{"compound": "orthorhombic Ni3Sb", "method": "DFT (PBE)", "V/N [Å^3/atom]": 13.0, "observed": "volume 13.02 Å³/atom (diffraction)"}
{"compound": "trigonal tellurium", "space_group": "P3_121", "system": "+1% isotropic strain within the (0001) plane", "method": "DFT (PBE)", "V/N [Å^3/atom]": 35.5, "observed": "unstrained Te (P3121): volume 33.99 Å³/atom (diffraction)"}
{"compound": "LiNiGa", "space_group": "P-62m", "method": "DFT-LDA", "V/N [Å^3/atom]": 11.8}
{"compound": "Ca4PSbO", "space_group": "I4mm", "system": "+1.6% isotropic strain within the (001) plane", "method": "PBE+D3(BJ)", "V/N [Å^3/atom]": 24.0}